Calculated properties

PET-MAD-S 1.6 (machine-learned potential) gives PbSnO3 (lead metastannate) (space group I4/mcm, tetragonal) (ε_biax = +1.5% in the (001) plane) a ΔE vs. the undeformed cell of 4.730 meV atom⁻¹ and an average in-plane normal stress (+ tensile, − compressive) of 3.650 GPa.
HSE03+SOC gives AuSi4Sb2 (space group C2/m) a DOS near E_F (about ±0.2 eV) of 0.257 states/eV per atom.
MS0 gives Rb2Hg3Sn2S8 (space group P-1) a computed smallest direct gap of 2.180 eV.
r2SCAN gives Cs1 Na2 Sb1 (space group Fm-3m, cubic) a C44 of 5.67 GPa, a ν_H of 0.302, a longitudinal wave velocity of the polycrystalline aggregate of 2.849 km/s, a polycrystalline shear wave velocity of 1.519 km/s and a Debye temperature (elastic) of 157.7 K.
HSE06 gives B1 Cd1 H5 (space group C2/c, monoclinic) a computed bandgap energy of 3.6 eV.
HSE06 gives 2H-WSe2 (space group P63/mmc) (+2.25% shear strain between [1-100] and [11-20]) a median optical transition energy of 4.920 eV.
optB88-vdW predicts that PbGe2Cl6 (space group C2/m) (-3% uniaxial strain along [100], other dimensions held) has a computed bandgap energy of 2.7 eV.
r2SCAN predicts that Bi2 Sb1 Zr3 (space group Cmcm, orthorhombic) (under uniaxial strain of -1.5% in the [010] direction) has a cell length a of 3.873 Å, a cell length b of 10.56 Å, a lattice constant c of 14.44 Å, a D_calc of 9.152 g/cm³, a mean nearest-neighbor separation of 2.929 Å and a minimum distance from Bi to its nearest neighbors of 2.899 Å.
HSE06 predicts that O4 Si3 (space group P2_1/c, monoclinic) has a computed bandgap energy of 1.1 eV.
PBEsol gives LiZrNiIn (space group P4222) an incompressibility of 91 GPa.
PET-OMAD-S+D3(BJ) (machine-learned potential) predicts that C38H22 (space group P2_1/c, monoclinic) has a V/N of 10 Å3/atom. In experiments on it, the volume is 10.64 Å³/atom (173 K, diffraction).
PBEsol+DMFT gives P1 Se2 V2 (space group R-3m, rhombohedral) a computed bandgap energy of 0.0 eV.
PBEsol predicts that MgSc2HfO6 (space group R-3) has a Debye temperature (elastic) of 534.2 K.
PBEsol predicts that O1 Se2 Te1 Y1 (space group P4/nmm, tetragonal) has a V/N of 22 Å3/atom.
LDA predicts that Ag1 Al1 Sc4 Se8 (space group P-42m, tetragonal) (under uniaxial strain of -2.4% in the [100] direction) has a m_e* of 2.37 m0.
LDA gives B2 NiMn (space group Pm-3m) (+1% biaxial strain in the (001) plane, other dimensions held) a DOS near E_F (about ±0.2 eV) of 0.912 states/eV per atom, an average electron speed at the Fermi level of 3.067 10⁵ m/s, a spin polarization near the Fermi level of -47.77 %, a largest single-site spin moment (m_max) of 3.312 μB, a magneto-crystalline anisotropy energy per atom (positive values indicate an easy axis) of 0.010 meV atom⁻¹ and a magnetocrystalline anisotropy constant K (K > 0 for an easy axis) of 0.143 MJ/m³.
HSE06 gives Ag2 Cu1 Li3 (space group Amm2, orthorhombic) (ε_biax = -1% in the (001) plane) a DOS near E_F (about ±0.2 eV) of 0.267 states/eV per atom.
r2SCAN gives Ag2 Ba1 S2 Se1 Si1 Te1 (space group P1, triclinic) (remark: doubtful: it includes the strain energy of another functional's geometry) an E_form of -0.9 eV per atom.
r2SCAN predicts that SnCdSSe (space group P2/m) has a strong-absorption onset (α = 10 μm⁻¹) of 1.496 eV, an optical constant n at 589 nm of 4.017 and an imaginary refractive index (193 nm) of 1.837.
PBEsol predicts that AmI3 (americium(III) iodide) (space group P6_3/m, hexagonal) has an E_form of -1.4 eV per atom.
PBEsol gives Ag2 Cu2 Rh3 (space group I4/mmm, tetragonal) a DOS near E_F (about ±0.4 eV) of 0.962 states/eV per atom, a spin polarization near the Fermi level of -4.90 %, a largest single-site spin moment (m_max) of 0.319 μB and an energy relative to the ordered Cmcm structure of -13.60 meV atom⁻¹.
SevenNet-l3i5 (machine-learned potential) gives Cd2 Pb1 Se4 Sn1 (space group Pmmm, orthorhombic) a softest optical mode frequency at q = 0 (negative if unstable) of -34.77 cm-1.
PBEsol predicts that PtNi4 (space group Immm) has a DOS near E_F (about ±0.2 eV) of 1.576 states/eV per atom, a spin polarization near the Fermi level of -73.34 % and a largest single-site spin moment (m_max) of 0.662 μB.
vdW-DF2 gives Br8 Hf1 Sn2 (space group C2/m, monoclinic) (remark: doubtful: it includes the strain energy of another functional's geometry) an E_form of -1.4 eV per atom.